Computed values

Task: estimate the PBE0 result for tremolite (Ca2H2Mg5O24Si8).
Answer: calculated minimum direct energy gap 7.60 eV

Task: estimate the LC-ωPBE result for KCu3S2 [C2/m] (on the r2SCAN structure).
Answer: calculated minimum direct energy gap 6.41 eV
Experiment gives it a band gap of 1.46 eV (powder, UV-vis absorption).